| crystal | symmetry | system | experiment | method | remark | result |
|---|---|---|---|---|---|---|
| BiTaO4 | Pnna, No. 52 | - | BiTaO4 (P-1): band gap = 2.77 eV (powder, UV-visible diffuse reflectance) | r2SCANh | - | calculated bandgap energy 4.37 eV |
| La11BiGa20O48 | F222 | (011) surface | - | r²SCAN | - | γ_surf 1.23 J/m² |
| BaZn2O3 | Immm, No. 71 | point defect Cl_{i} | - | the study of a defect (r2SCAN, against HSE06's band edges) | - | E_form (mid-gap Fermi level, growth conditions favoring the defect) 5.35 eV |
| Eu5Al9 | R-3m, No. 166 | - | - | r²SCAN | - | enthalpy of formation -0.41 eV/atom |
| V10Ge3Si3 | Fmm2, No. 42 | - | - | r²SCAN | the magnetic order is undecided | maximum atomic magnetic moment μ_max 0.68 μ_B; magnetization 0.00 T; unsigned degree of spin polarisation at E_F 0.00 %; ferromagnetic stabilization energy relative to the lowest competing magnetic order -3 meV per magnetic atom |
| 1T-GeS2 | - | - | - | HSE | - | calculated direct gap E_g^dir 1.97 eV |
| RbGe3As3 | Pnma | - | - | r2SCAN+rVV10 | - | atomic volume 26.1 Å3/atom |
| CaMgSi (0 0 1) surface | Pnma, No. 62 | - | - | r²SCAN | - | γ_surf 0.93 J/m² |
| stannite Cu2CdGeS4 (0 0 1) surface | - | - | - | r2SCAN+rVV10 | may be polar | γ_surf 1.31 J/m² |
| Ni16Ti7RuO32 | P-43m, No. 215 | - | - | HSE | - | calculated bandgap energy 2.86 eV |
| BaPbOTe (0 0 1) surface | Pnma, No. 62 | - | - | r²SCAN | on (001), next to Ba and O | r2SCAN E_act for H2_ads dissociation 0.78 eV; energy barrier for dissociating gaseous H2 on the surface (r²SCAN) 0.72 eV; r2SCAN transition-state energy for H2 dissociation 0.72 eV |
| lapieite (CuNiSbS3) | - | (1 0 1) surface plane, spin-unpolarized | - | r²SCAN | - | γ_surf 0.43 J/m² |
| CaFe2O4-type BaLa2O4 | - | - | - | r2SCAN+rVV10 | - | atomic volume 17.6 Å3/atom |
| Ni3Ga3Al4 | Im-3m, No. 229 | - | - | r²SCAN | - | density ρ 5.61 g/cm^3; E_compound − E_competing phases 105 meV per atom; cohesion energy 4.04 eV/atom; electronic density of states at the Fermi level N(E_F) 0.26 per eV per atom |
| ZrF | Fm-3m | no spin | - | r²SCAN | - | density ρ 6.32 g/cm^3; cohesion energy 4.73 eV/atom; electronic density of states at the Fermi level N(E_F) 0.87 per eV per atom |
| α-AgSbS2 | C2/c, No. 15 | - | - | a search for surface states (r2SCAN+rVV10) | may differ on a face or cut of like energy | calculated extent of unoccupied surface states into the band gap 0.00 eV; calculated energy by which filled surface states extend into the bandgap 0.00 eV; calculated portion of the bandgap spanned by surface states 0.00 eV |
| La2Rh3Sn5 | Ibam | - | - | r2SCAN+rVV10 | - | shear modulus G 40 GPa; elastic modulus (E) 106 GPa |
| Eu5Zr3S12 | P-62m, No. 189 | face: (0 0 1) | - | r2SCAN, with faces that a learned potential relaxed and DFT didn't | - | nanoparticle formation energy ΔE_f at a size of 5 nm, using slab models relaxed only with a machine-learned interatomic potential -2.006 eV/atom |
| CaLaMgTaO6 (1 1 1) surface | Pc, No. 7 | - | - | r²SCAN | - | γ_surf 1.42 J/m² |
| LiSO3F | C2/m | - | - | r2SCAN+rVV10 | - | calculated bandgap energy 6.84 eV |
| Ba3CaP2Br2 | Cm, No. 8 | - | - | r²SCAN | - | density ρ 3.99 g/cm^3; E_compound − E_competing phases 26 meV per atom; cohesion energy 4.02 eV/atom |
| Na2UTiO6 | P21/c, No. 14 | - | - | r²SCAN | - | density ρ 5.83 g/cm^3; E_compound − E_competing phases 25 meV per atom; cohesion energy 5.89 eV/atom |
| AcTe3 | Cmcm, No. 63 | - | - | rev-vdW-DF2 | - | atomic volume 34.1 Å3/atom |
| vacancy-ordered double perovskite Cs2ZrCl6 | - | - | - | the study of doping limits (r2SCAN+rVV10, against HSE06's band edges) | - | n-type dopability limit below the conduction-band minimum (CBM) -0.752 eV |